Relaxed structures from a DFT study of O on Se's site in As2Se3 (C2/m)

They can include metastable forms and reference structures, such as a clean host or a free molecule. Learned potentials proposed many of the starting structures, and made any amorphous part.

A periodic cell (As20OSe29, charge -2), relaxed in r2SCAN+rVV10 with forces of up to 0.14 eV/Å left:
50
Lattice="-0.8078 0 9.4708 6.8407 -9.333 0.0162 6.8407 9.333 0.0162" pbc="T T T"
Se 4.96 -5.634 0.309
Se 5.063 -1.923 0.304
Se 11.822 -0.034 0.344
Se 5.055 1.823 0.335
Se 4.971 5.559 0.323
As 9.493 -3.856 1.28
As 2.66 -1.934 1.253
As 2.662 1.853 1.263
As 9.486 3.796 1.284
As 9.54 -0.042 1.381
Se 6.995 -7.434 2.65
Se 7.01 -3.762 2.716
Se 7.019 7.375 2.667
Se 7.07 -0.037 2.774
Se 7.028 3.686 2.755
O 2.785 -0.006 3.067
Se 3.399 -3.755 3.2
Se 10.246 -1.929 3.181
Se 10.256 1.837 3.173
Se 3.374 3.675 3.199
As 1.319 -0.023 3.928
As 7.942 -5.655 4.017
As 7.976 5.591 4.035
As 8.045 -1.927 4.095
As 8.072 1.852 4.125
As 4.765 -1.275 5.119
As 4.774 1.223 5.124
As 11.673 -0.043 5.425
As 4.958 -5.653 5.491
As 4.991 5.558 5.506
Se 2.704 -1.822 6.222
Se 2.711 1.759 6.234
Se 9.537 -3.813 6.287
Se 9.402 -0.05 6.271
Se 9.51 3.719 6.265
Se 5.812 -7.591 6.793
Se 5.962 -0.035 6.818
Se 5.822 7.512 6.795
Se 5.858 -3.955 6.924
Se 5.886 3.873 6.936
As 3.591 -3.724 8.063
As 3.373 -0.031 8.137
As 3.585 3.654 8.072
As 10.131 -1.94 8.189
As 10.123 1.853 8.192
Se 1.06 -0.046 9.062
Se 7.843 -5.735 9.203
Se 7.826 -1.934 9.164
Se 7.823 1.85 9.177
Se 7.822 5.664 9.215

A periodic cell (As20OSe29, charge -2), relaxed in r2SCAN+rVV10:
50
Lattice="-0.8078 0 9.4708 6.8407 -9.333 0.0162 6.8407 9.333 0.0162" pbc="T T T"
Se 4.973 -1.867 0.212
Se 4.965 1.798 0.217
Se 11.859 -0.035 0.305
Se 4.994 -5.541 0.371
Se 4.997 5.476 0.387
As 2.645 -1.91 1.186
As 2.626 1.851 1.198
As 9.525 -3.788 1.295
As 9.569 -0.033 1.35
As 9.524 3.728 1.3
Se 7.098 -0.038 2.631
Se 7.006 -3.732 2.741
Se 7.011 3.659 2.751
Se 6.965 -7.497 2.852
Se 6.983 7.425 2.874
Se 3.382 -3.727 3.187
Se 10.255 -1.911 3.174
Se 10.258 1.833 3.169
Se 3.362 3.642 3.192
As 8.01 -1.902 4.042
O 4.163 -0.011 4.042
As 8.012 1.829 4.044
As 7.969 -5.65 4.092
As 8.006 5.573 4.111
As 1.179 -0.045 4.289
As 4.622 -1.517 5.002
As 4.625 1.485 5.019
As 12.534 -0.038 5.273
As 4.955 -5.653 5.498
As 4.959 5.576 5.506
Se 2.471 -1.872 6.116
Se 2.484 1.823 6.149
Se 9.505 -3.709 6.237
Se 9.502 3.633 6.231
Se 9.424 -0.042 6.404
Se 5.696 -0.032 6.67
Se 5.936 -7.508 6.83
Se 5.936 7.432 6.83
Se 5.764 -3.885 6.948
Se 5.773 3.818 6.965
As 10.089 -1.758 8.042
As 3.201 -0.016 7.952
As 10.089 1.677 8.04
As 3.541 -3.845 8.181
As 3.542 3.783 8.184
Se 0.915 -0.036 9.017
Se 7.838 -1.937 9.168
Se 7.839 1.857 9.17
Se 7.757 -5.737 9.29
Se 7.756 5.674 9.297

A periodic cell (As20OSe29), relaxed in r2SCAN+rVV10 with forces of up to 0.36 eV/Å left:
50
Lattice="-0.8078 0 9.4708 6.8407 -9.333 0.0162 6.8407 9.333 0.0162" pbc="T T T"
Se 5.119 -1.82 0.158
Se 5.137 1.839 0.166
Se 5.047 -5.553 0.33
Se 11.779 -0.01 0.428
Se 4.956 5.571 0.402
As 2.684 -1.86 1.16
As 9.486 0.025 1.344
As 2.664 1.777 1.332
As 9.487 3.797 1.255
As 9.47 -3.714 1.434
Se 7.025 3.744 2.621
Se 6.894 -0.004 2.708
Se 6.992 -3.749 2.77
Se 7.303 -7.596 2.859
Se 7.181 7.52 2.898
Se 10.14 -1.836 3.192
Se 10.142 1.829 3.229
Se 3.46 3.827 3.238
Se 3.428 -3.787 3.303
O 3.089 -0.258 3.842
As 7.89 1.876 4.015
As 7.881 -1.86 4.071
As 7.999 5.543 4.102
As 8.107 -5.634 4.175
As 1.352 -0.109 4.485
As 4.135 -1.472 4.732
As 4.928 -5.624 5.435
As 4.771 2.026 5.383
As 11.639 -0.008 5.469
As 4.767 5.67 5.453
Se 2.513 1.944 6.221
Se 9.379 -3.674 6.331
Se 2.387 -1.941 6.28
Se 9.517 3.661 6.305
Se 9.387 0.01 6.389
Se 5.574 0.055 6.568
Se 5.84 -7.554 6.782
Se 5.783 -3.804 6.79
Se 5.756 3.822 6.819
Se 5.76 7.494 6.82
As 3.461 0.034 8.05
As 3.646 -3.779 8.082
As 10.072 -1.829 8.2
As 10.189 1.9 8.177
As 3.38 3.752 8.307
Se 7.868 1.97 9.133
Se 7.787 -1.87 9.165
Se 0.951 -0.008 9.234
Se 7.796 5.71 9.266
Se 7.828 -5.808 9.361

A periodic cell (As20OSe29, charge +1, atomic moments summing to 0.7 μB), relaxed in r2SCAN+rVV10:
50
Lattice="-0.8078 0 9.4708 6.8407 -9.333 0.0162 6.8407 9.333 0.0162" pbc="T T T"
Se 5.233 -1.789 0.154
Se 5.164 1.81 0.179
Se 5.046 -5.519 0.351
Se 11.809 0.003 0.45
Se 4.965 5.509 0.384
As 9.52 0.04 1.298
As 9.471 3.815 1.255
As 9.446 -3.695 1.36
As 2.464 -1.883 1.369
As 2.512 1.795 1.431
Se 6.902 0.001 2.646
Se 6.991 3.675 2.599
Se 6.965 -3.687 2.665
Se 7.268 -7.497 2.843
Se 7.222 7.473 2.845
Se 10.128 -1.797 3.102
Se 10.143 1.772 3.158
Se 3.364 -3.92 3.288
Se 3.392 3.915 3.265
O 3.169 -0.216 3.927
As 7.871 -1.839 4.008
As 7.901 1.841 3.991
As 7.997 -5.528 4.124
As 7.94 5.488 4.079
As 1.54 -0.043 4.742
As 4.255 -1.459 4.809
As 4.706 2.042 5.298
As 4.949 -5.643 5.443
As 4.834 5.677 5.417
As 11.708 -0.021 5.479
Se 2.393 -1.959 6.241
Se 2.442 1.969 6.178
Se 9.448 -3.587 6.297
Se 9.531 3.6 6.282
Se 9.451 0.004 6.413
Se 5.511 0.043 6.512
Se 5.743 3.767 6.748
Se 5.86 -7.555 6.798
Se 5.788 -3.814 6.796
Se 5.843 7.491 6.815
As 10.138 1.901 8.132
As 3.716 -3.703 8.21
As 10.116 -1.862 8.184
As 3.465 -0.005 8.187
As 3.38 3.675 8.359
Se 7.853 1.967 9.041
Se 7.826 -1.9 9.076
Se 7.815 -5.819 9.348
Se 7.775 5.729 9.31
Se 0.858 -0.029 9.384

A periodic cell (As40OSe59), relaxed in r2SCAN+rVV10:
100
Lattice="-13.6814 0 -0.0324 -6.0329 9.333 -9.487 -6.0329 -9.333 -9.487" pbc="T T T"
Se -13.903 -0.005 -18.665
As -16.234 0.002 -17.69
Se -11.884 -1.948 -16.316
Se -18.712 0.002 -16.252
Se -11.883 1.948 -16.315
O -22.923 -0.004 -15.973
Se -15.454 -1.862 -15.822
Se -15.457 1.866 -15.82
As -10.686 0 -15.021
As -10.889 -3.727 -14.892
As -17.693 -1.861 -14.901
As -17.695 1.865 -14.898
As -10.888 3.73 -14.893
As -14.123 -3.733 -13.601
As -20.941 -1.839 -13.611
As -14.109 0.001 -13.613
As -20.945 1.836 -13.613
As -14.124 3.737 -13.601
Se -9.526 -5.595 -12.674
Se -16.351 -3.732 -12.657
Se -9.504 -1.84 -12.696
Se -16.337 0.001 -12.655
Se -9.507 1.84 -12.698
Se -16.353 3.734 -12.656
Se -9.529 5.598 -12.679
Se -19.961 -3.711 -12.307
Se -13.1 -1.868 -12.256
Se -13.099 1.868 -12.26
Se -19.963 3.709 -12.31
Se -13.119 -5.599 -12.231
Se -19.949 -0.001 -12.194
Se -13.119 5.601 -12.233
As -8.734 -7.464 -10.814
As -15.54 -5.646 -10.791
As -8.752 -3.73 -10.804
As -15.57 -1.887 -10.809
As -8.749 -0.001 -10.807
As -15.57 1.882 -10.81
As -8.751 3.728 -10.808
As -15.539 5.644 -10.791
As -8.736 7.458 -10.821
Se -11.068 -7.465 -9.835
Se -17.902 -5.677 -9.766
Se -11.078 -3.728 -9.828
Se -17.894 -1.903 -9.828
Se -11.086 0.001 -9.814
Se -17.894 1.903 -9.828
Se -11.079 3.731 -9.829
Se -17.901 5.681 -9.772
Se -11.07 7.467 -9.836
Se -14.689 -7.499 -9.201
Se -7.868 -5.578 -9.193
Se -14.682 -3.759 -9.166
Se -7.868 -1.863 -9.176
Se -14.703 0.001 -9.169
Se -7.87 1.87 -9.178
Se -14.683 3.764 -9.166
Se -7.867 5.579 -9.201
Se -14.69 7.502 -9.198
As -17.123 -7.499 -8.201
As -10.204 -5.597 -8.199
As -16.998 -3.744 -8.159
As -10.199 -1.858 -8.191
As -17.03 0.004 -8.225
As -10.203 1.869 -8.193
As -16.998 3.754 -8.16
As -10.203 5.604 -8.203
As -17.122 7.507 -8.2
Se -12.658 -5.601 -6.772
Se -5.812 -3.704 -6.757
Se -12.656 -1.864 -6.756
Se -12.658 1.869 -6.757
Se -5.813 3.709 -6.755
Se -12.657 5.607 -6.776
Se -5.829 0.003 -6.749
Se -16.272 -5.63 -6.309
Se -9.421 -3.739 -6.331
Se -16.26 -1.858 -6.344
Se -9.421 0.003 -6.328
Se -16.26 1.862 -6.345
Se -9.421 3.743 -6.333
Se -16.273 5.633 -6.311
As -11.652 -3.733 -5.394
As -4.826 -1.857 -5.38
As -11.654 0.003 -5.388
As -4.826 1.861 -5.381
As -11.652 3.739 -5.398
As -14.962 -3.739 -4.185
As -14.958 3.739 -4.18
As -8.089 -1.869 -4.129
As -14.906 0 -4.143
As -8.085 1.871 -4.126
Se -10.32 -1.878 -3.212
Se -3.465 0.002 -3.194
Se -10.317 1.88 -3.211
Se -13.923 -1.888 -2.8
Se -7.091 -0.001 -2.754
Se -13.92 1.886 -2.799
As -9.52 0 -1.31
Se -11.915 0.002 -0.363

A periodic cell (As40OSe59, charge +2), relaxed in r2SCAN+rVV10:
100
Lattice="-13.6814 0 -0.0324 -6.0329 9.333 -9.487 -6.0329 -9.333 -9.487" pbc="T T T"
Se -13.864 -0.057 -18.607
As -16.234 -0.032 -17.671
Se -11.113 1.791 -16.35
Se -18.686 0.009 -16.199
Se -11.71 -1.9 -16.038
Se -15.464 -1.885 -15.766
Se -15.387 1.845 -15.728
O -22.404 -0.359 -15.014
As -10.864 -3.83 -14.884
As -17.711 -1.876 -14.881
As -17.625 1.864 -14.816
As -10.617 3.97 -14.578
As -10.411 -0.217 -14.394
As -21.311 -1.583 -13.985
As -14.146 -0.013 -13.673
As -21 1.879 -13.665
As -14.174 3.73 -13.709
As -14.032 -3.735 -13.564
Se -9.594 5.637 -12.818
Se -16.372 3.747 -12.684
Se -9.425 -5.626 -12.602
Se -16.286 -3.794 -12.557
Se -9.664 -1.957 -12.645
Se -16.36 -0.039 -12.65
Se -9.559 1.88 -12.632
Se -20.071 -0.007 -12.378
Se -20 3.731 -12.417
Se -13.128 1.86 -12.342
Se -13.072 -5.579 -12.21
Se -20.002 -3.698 -12.244
Se -13.094 -1.843 -12.21
Se -13.13 5.582 -12.229
As -15.543 1.877 -10.904
As -8.732 -7.439 -10.845
As -15.535 -5.51 -10.846
As -15.486 -1.807 -10.765
As -8.704 0.019 -10.762
As -15.441 5.572 -10.798
As -8.479 -3.783 -10.731
As -8.715 3.739 -10.719
As -8.552 7.54 -10.742
Se -17.965 -5.494 -10.023
Se -17.896 1.914 -9.916
Se -11.051 -7.441 -9.803
Se -17.864 -1.877 -9.81
Se -11.055 3.731 -9.768
Se -11.056 -3.74 -9.719
Se -11.068 0.001 -9.736
Se -17.865 5.722 -9.736
Se -11.064 7.487 -9.749
Se -7.79 -1.84 -9.161
Se -14.68 0.057 -9.18
Se -7.832 1.882 -9.215
Se -14.657 3.712 -9.215
Se -7.813 5.59 -9.154
Se -14.623 7.407 -9.211
Se -7.785 -5.566 -9.126
Se -14.657 -3.676 -9.121
Se -15.079 -7.576 -8.772
As -17.418 -7.496 -8.815
As -17.036 0.09 -8.251
As -10.178 -5.553 -8.186
As -10.193 -1.889 -8.204
As -17.012 3.674 -8.238
As -10.205 5.641 -8.188
As -16.941 -3.545 -8.117
As -10.196 1.868 -8.105
As -16.947 7.342 -8.144
Se -12.601 -1.84 -6.754
Se -5.833 0.052 -6.804
Se -12.589 1.871 -6.768
Se -5.816 3.703 -6.841
Se -12.632 5.584 -6.78
Se -12.602 -5.617 -6.746
Se -5.752 -3.647 -6.571
Se -16.231 -1.769 -6.407
Se -16.268 1.883 -6.387
Se -16.232 5.583 -6.405
Se -9.403 -3.715 -6.252
Se -9.362 0.031 -6.251
Se -9.388 3.748 -6.265
Se -16.086 -5.477 -6.137
As -11.651 -3.729 -5.378
As -4.81 -1.738 -5.368
As -11.604 0.007 -5.351
As -4.841 1.885 -5.439
As -11.631 3.736 -5.375
As -15.048 -3.871 -4.414
As -8.063 1.885 -4.167
As -8.041 -1.847 -4.123
As -14.764 0.016 -4.009
As -14.803 3.754 -4.046
Se -10.254 1.892 -3.176
Se -10.278 -1.819 -3.147
Se -3.382 0.046 -3.138
Se -7.071 0.011 -2.74
Se -13.844 1.906 -2.674
Se -13.916 -1.81 -2.647
As -9.514 -0.071 -1.379
Se -11.991 -0.08 -0.607

A periodic cell (As40OSe59, charge -2), relaxed in r2SCAN+rVV10:
100
Lattice="-13.6814 0 -0.0324 -6.0329 9.333 -9.487 -6.0329 -9.333 -9.487" pbc="T T T"
Se -13.846 0.003 -18.625
As -16.123 0.006 -17.645
Se -11.836 1.992 -16.352
Se -11.828 -1.971 -16.348
Se -18.645 0.001 -16.199
O -22.937 0.017 -15.941
Se -15.396 -1.854 -15.806
Se -15.4 1.864 -15.81
As -10.717 0.012 -15.026
As -10.823 -3.733 -14.903
As -17.621 -1.887 -14.863
As -17.624 1.898 -14.865
As -10.826 3.75 -14.907
As -20.962 -1.258 -13.919
As -20.965 1.239 -13.934
As -14.053 0.002 -13.656
As -14.037 -3.737 -13.594
As -14.048 3.745 -13.599
Se -9.365 -5.606 -12.693
Se -9.36 -1.77 -12.744
Se -9.351 1.774 -12.744
Se -9.363 5.61 -12.694
Se -16.269 -3.745 -12.632
Se -16.256 0.002 -12.64
Se -16.278 3.749 -12.639
Se -13.009 -1.856 -12.291
Se -13.015 1.87 -12.293
Se -13.029 -5.587 -12.238
Se -19.752 0.003 -12.223
Se -13.044 5.594 -12.236
Se -19.82 -3.929 -12.11
Se -19.82 3.926 -12.121
As -8.389 -3.723 -10.918
As -8.643 0.005 -10.904
As -8.383 3.724 -10.923
As -8.683 -7.451 -10.824
As -15.434 -5.662 -10.776
As -15.484 -1.888 -10.807
As -15.486 1.888 -10.81
As -15.434 5.664 -10.78
As -8.677 7.447 -10.823
Se -10.997 -7.445 -9.87
Se -10.933 0.011 -9.903
Se -10.993 7.445 -9.869
Se -17.81 -5.705 -9.757
Se -10.997 -3.683 -9.812
Se -17.795 -1.901 -9.845
Se -17.799 1.907 -9.848
Se -10.996 3.693 -9.808
Se -17.814 5.716 -9.755
Se -14.597 -7.505 -9.167
Se -7.804 -5.579 -9.197
Se -7.708 -1.897 -9.219
Se -14.619 0.009 -9.167
Se -7.706 1.899 -9.221
Se -7.798 5.586 -9.199
Se -14.592 7.506 -9.176
Se -14.599 -3.746 -9.13
Se -14.598 3.764 -9.138
As -10.156 -5.528 -8.283
As -10.063 -1.916 -8.297
As -10.058 1.928 -8.289
As -10.154 5.539 -8.286
As -17.05 -7.472 -8.174
As -16.941 0.011 -8.223
As -16.897 3.771 -8.15
As -17.049 7.485 -8.182
As -16.898 -3.756 -8.146
Se -12.616 -5.594 -6.757
Se -12.549 -1.823 -6.775
Se -12.545 1.843 -6.783
Se -12.61 5.605 -6.76
Se -5.746 -3.693 -6.747
Se -5.746 0.009 -6.736
Se -5.742 3.709 -6.744
Se -9.35 -3.746 -6.355
Se -16.183 -1.86 -6.369
Se -16.178 1.872 -6.372
Se -9.344 3.754 -6.351
Se -16.209 -5.62 -6.306
Se -16.209 5.624 -6.312
Se -9.257 0.004 -6.218
As -11.589 -3.712 -5.433
As -4.726 -1.85 -5.373
As -11.514 0.009 -5.384
As -4.718 1.867 -5.369
As -11.587 3.725 -5.437
As -8.055 -1.842 -4.179
As -8.046 1.849 -4.18
As -14.71 -3.718 -4.068
As -14.794 0.004 -4.119
As -14.71 3.726 -4.063
Se -10.25 -1.883 -3.179
Se -3.393 0.003 -3.198
Se -10.238 1.894 -3.171
Se -7.014 -0.001 -2.812
Se -13.812 -1.787 -2.745
Se -13.813 1.793 -2.744
As -9.435 0.003 -1.278
Se -11.821 0.005 -0.346

A periodic cell (As40OSe59, charge -1, atomic moments summing to 0.6 μB), relaxed in r2SCAN+rVV10:
100
Lattice="-13.6814 0 -0.0324 -6.0329 9.333 -9.487 -6.0329 -9.333 -9.487" pbc="T T T"
Se -13.863 0.005 -18.696
As -16.171 -0.002 -17.678
Se -11.929 -1.853 -16.27
Se -18.641 0.001 -16.251
Se -11.936 1.855 -16.277
Se -15.424 -1.854 -15.755
Se -15.425 1.85 -15.748
As -10.837 -3.684 -14.854
As -17.674 -1.872 -14.868
O -21.743 0.012 -14.852
As -17.675 1.873 -14.865
As -10.849 3.683 -14.86
As -11.515 0.003 -14.756
As -21.127 -1.484 -13.97
As -21.13 1.508 -13.966
As -14.049 -0.003 -13.673
As -14.16 -3.718 -13.638
As -14.177 3.718 -13.639
Se -9.459 -5.583 -12.716
Se -9.504 -1.829 -12.654
Se -16.394 3.746 -12.652
Se -9.458 5.587 -12.708
Se -16.379 -3.743 -12.649
Se -16.436 0 -12.562
Se -9.506 1.839 -12.642
Se -13.139 -1.869 -12.259
Se -19.96 0.009 -12.319
Se -13.149 1.866 -12.263
Se -13.144 -5.581 -12.248
Se -19.922 -3.856 -12.17
Se -19.92 3.86 -12.168
Se -13.155 5.581 -12.242
As -8.512 -3.692 -10.925
As -15.609 -1.821 -10.855
As -8.674 0.004 -10.9
As -15.613 1.829 -10.859
As -8.512 3.698 -10.922
As -8.697 -7.448 -10.831
As -15.448 -5.585 -10.824
As -15.447 5.586 -10.824
As -8.697 7.45 -10.83
Se -11.03 -7.467 -9.833
Se -11.04 -3.713 -9.796
Se -17.914 -1.927 -9.806
Se -11.013 0.001 -9.84
Se -17.917 1.926 -9.804
Se -11.039 3.716 -9.796
Se -11.03 7.469 -9.834
Se -17.871 -5.759 -9.738
Se -17.878 5.758 -9.731
Se -14.642 -7.486 -9.235
Se -7.831 -5.615 -9.208
Se -14.679 -3.757 -9.172
Se -7.777 -1.896 -9.229
Se -14.716 0.01 -9.196
Se -7.778 1.896 -9.227
Se -14.674 3.763 -9.176
Se -7.831 5.619 -9.205
Se -14.645 7.481 -9.243
As -16.969 -7.506 -8.29
As -10.163 -5.552 -8.264
As -10.128 -1.901 -8.282
As -10.129 1.906 -8.278
As -10.161 5.553 -8.26
As -16.975 7.512 -8.298
As -16.992 -3.745 -8.187
As -17.034 0.008 -8.183
As -16.991 3.758 -8.185
Se -12.646 -5.611 -6.757
Se -12.589 -1.836 -6.784
Se -12.588 1.842 -6.781
Se -12.641 5.61 -6.759
Se -5.798 -3.763 -6.697
Se -5.788 0.005 -6.686
Se -5.79 3.767 -6.694
Se -16.236 -1.873 -6.392
Se -16.23 1.875 -6.393
Se -16.269 -5.687 -6.319
Se -9.398 -3.756 -6.316
Se -9.308 0.001 -6.253
Se -9.395 3.76 -6.322
Se -16.261 5.687 -6.326
As -11.652 -3.726 -5.428
As -11.567 0.001 -5.38
As -11.646 3.728 -5.427
As -4.755 -1.879 -5.344
As -4.746 1.887 -5.339
As -8.113 -1.854 -4.247
As -14.877 0 -4.166
As -8.107 1.852 -4.249
As -14.811 -3.76 -4.105
As -14.812 3.764 -4.107
Se -10.3 -1.87 -3.229
Se -3.46 -0.001 -3.239
Se -10.296 1.872 -3.229
Se -7.068 0.001 -2.888
Se -13.892 -1.817 -2.792
Se -13.893 1.817 -2.795
As -9.504 0 -1.461
Se -11.83 -0.001 -0.497

A periodic cell (As20OSe29), relaxed in r2SCAN+rVV10 with forces of up to 0.14 eV/Å left:
50
Lattice="-0.8078 0 9.4708 6.8407 -9.333 0.0162 6.8407 9.333 0.0162" pbc="T T T"
Se 5.161 -1.851 0.165
Se 5.185 1.815 0.167
Se 5.079 -5.595 0.318
Se 11.845 -0.024 0.41
Se 5.019 5.564 0.376
As 2.744 -1.895 1.191
As 9.536 0.003 1.33
As 2.735 1.764 1.314
As 9.537 3.757 1.259
As 9.532 -3.73 1.423
Se 7.07 3.72 2.628
Se 7.061 -3.769 2.745
Se 6.977 -0.032 2.689
Se 7.363 -7.612 2.838
Se 7.22 7.508 2.879
Se 10.193 -1.853 3.198
Se 10.201 1.811 3.219
Se 3.516 3.794 3.235
Se 3.458 -3.809 3.293
O 3.14 -0.294 3.872
As 7.954 1.847 4.012
As 7.934 -1.886 4.072
As 8.029 5.53 4.092
As 8.151 -5.65 4.153
As 1.42 -0.124 4.476
As 4.215 -1.517 4.806
As 4.931 -5.629 5.41
As 4.814 1.989 5.371
As 4.804 5.657 5.429
As 11.678 -0.012 5.465
Se 2.558 1.922 6.231
Se 9.431 -3.699 6.332
Se 2.42 -1.963 6.317
Se 9.534 3.653 6.308
Se 9.427 -0.009 6.377
Se 5.639 0.018 6.552
Se 5.788 -3.782 6.738
Se 5.863 -7.539 6.782
Se 5.8 3.793 6.797
Se 5.797 7.483 6.814
As 3.666 -3.779 8.075
As 3.484 0.011 8.061
As 10.137 -1.846 8.199
As 10.237 1.872 8.173
As 3.437 3.731 8.278
Se 7.907 1.938 9.138
Se 7.838 -1.9 9.175
Se 1.029 -0.028 9.218
Se 7.859 5.694 9.272
Se 7.889 -5.812 9.358

A periodic cell (As20OSe29, charge -2), relaxed in r2SCAN+rVV10:
50
Lattice="-0.8078 0 9.4708 6.8407 -9.333 0.0162 6.8407 9.333 0.0162" pbc="T T T"
Se 11.933 -0.001 0.239
Se 5.013 -1.798 0.334
Se 5.01 1.799 0.334
Se 5.047 -5.476 0.358
Se 5.046 5.477 0.358
As 9.587 -3.82 1.279
As 9.587 3.817 1.282
As 9.623 0 1.379
As 2.711 -1.529 1.463
As 2.708 1.531 1.461
O 3.131 0.003 2.42
Se 6.951 -7.468 2.705
Se 6.962 7.467 2.707
Se 7.126 -3.739 2.842
Se 7.23 -0.004 2.804
Se 7.127 3.736 2.844
Se 3.478 -3.592 3.283
Se 10.434 -1.894 3.273
Se 10.433 1.887 3.278
Se 3.472 3.582 3.281
As 8.076 -5.663 4.123
As 8.084 5.659 4.128
As 8.215 -1.901 4.165
As 0.51 0.001 4.222
As 8.21 1.893 4.163
As 11.844 -0.003 5.183
As 4.771 -5.554 5.337
As 4.778 5.551 5.338
As 4.776 -1.835 5.442
As 4.775 1.833 5.443
Se 9.408 -3.763 6.265
Se 2.543 -1.831 6.313
Se 2.543 1.83 6.317
Se 9.401 3.76 6.269
Se 9.192 -0.001 6.573
Se 5.767 -7.451 6.659
Se 5.817 -3.677 6.714
Se 5.817 3.674 6.716
Se 5.772 7.446 6.66
Se 5.726 -0.001 6.88
As 10.15 -1.766 8.07
As 3.319 -0.003 8.119
As 10.149 1.762 8.067
As 3.337 -3.665 8.29
As 3.335 3.661 8.286
Se 0.929 -0.006 9.09
Se 7.852 -5.541 9.186
Se 7.852 5.538 9.192
Se 7.907 -1.881 9.315
Se 7.906 1.878 9.316

A periodic cell (As40OSe59, charge -2), relaxed in r2SCAN+rVV10:
100
Lattice="-13.6814 0 -0.0324 -6.0329 9.333 -9.487 -6.0329 -9.333 -9.487" pbc="T T T"
Se -13.876 0.006 -18.656
As -16.198 -0.003 -17.672
Se -18.696 -0.002 -16.364
Se -11.927 1.891 -16.261
Se -11.887 -1.873 -16.244
Se -15.49 -1.84 -15.865
Se -15.488 1.833 -15.861
As -17.727 -1.864 -14.965
As -17.724 1.87 -14.965
As -10.8 -3.69 -14.85
As -10.843 3.708 -14.88
O -21.647 0.022 -14.839
As -11.138 0.02 -14.798
As -21.078 -1.485 -13.953
As -21.09 1.527 -13.931
As -13.449 0.001 -13.784
As -14.107 -3.684 -13.614
As -14.135 3.67 -13.624
Se -9.42 -5.613 -12.72
Se -16.345 -3.68 -12.681
Se -9.477 -1.837 -12.684
Se -9.491 1.848 -12.651
Se -16.368 3.683 -12.683
Se -9.426 5.601 -12.693
Se -16.383 -0.001 -12.542
Se -19.958 0.005 -12.264
Se -13.155 -5.54 -12.235
Se -19.905 -3.863 -12.152
Se -13.004 -1.871 -12.24
Se -13.03 1.872 -12.236
Se -13.169 5.531 -12.246
Se -19.906 3.857 -12.143
As -15.624 -1.74 -10.966
As -15.634 1.745 -10.955
As -8.49 -3.717 -10.909
As -8.643 0.009 -10.917
As -8.501 3.716 -10.897
As -8.703 -7.467 -10.817
As -15.409 -5.555 -10.796
As -15.413 5.545 -10.805
As -8.704 7.451 -10.815
Se -11.039 -7.435 -9.895
Se -11.039 7.425 -9.891
Se -11.055 -3.681 -9.81
Se -17.877 -1.951 -9.825
Se -11.033 -0.001 -9.838
Se -17.889 1.937 -9.806
Se -11.044 3.682 -9.806
Se -17.871 -5.741 -9.729
Se -17.874 5.743 -9.7
Se -14.658 -7.5 -9.271
Se -14.642 7.492 -9.291
Se -7.837 -5.596 -9.177
Se -14.636 -3.798 -9.154
Se -7.77 -1.899 -9.24
Se -14.702 0.009 -9.199
Se -7.768 1.885 -9.235
Se -14.633 3.801 -9.169
Se -7.832 5.602 -9.167
As -17.003 -7.49 -8.281
As -10.178 -5.572 -8.269
As -10.152 -1.908 -8.324
As -10.149 1.911 -8.312
As -10.169 5.581 -8.26
As -16.984 7.502 -8.286
As -16.937 -3.728 -8.217
As -16.984 0.01 -8.211
As -16.937 3.752 -8.2
Se -12.682 -5.611 -6.826
Se -12.596 -1.828 -6.761
Se -12.588 1.832 -6.77
Se -12.676 5.605 -6.829
Se -5.796 -3.741 -6.738
Se -5.803 0.003 -6.729
Se -5.77 3.748 -6.719
Se -16.228 -1.87 -6.391
Se -16.221 1.852 -6.391
Se -16.256 -5.698 -6.306
Se -9.417 -3.785 -6.325
Se -9.411 3.78 -6.329
Se -16.228 5.68 -6.31
Se -9.285 0.003 -6.193
As -11.665 -3.743 -5.454
As -11.661 3.745 -5.455
As -4.773 -1.876 -5.395
As -4.761 1.884 -5.379
As -11.554 0.002 -5.332
As -8.174 -1.851 -4.29
As -8.168 1.843 -4.287
As -14.794 -3.764 -4.087
As -14.833 -0.01 -4.12
As -14.779 3.742 -4.093
Se -10.337 -1.897 -3.253
Se -3.419 -0.007 -3.182
Se -10.329 1.898 -3.244
Se -7.12 -0.007 -2.911
Se -13.86 -1.833 -2.765
Se -13.856 1.814 -2.764
As -9.534 -0.006 -1.48
Se -11.857 -0.012 -0.464
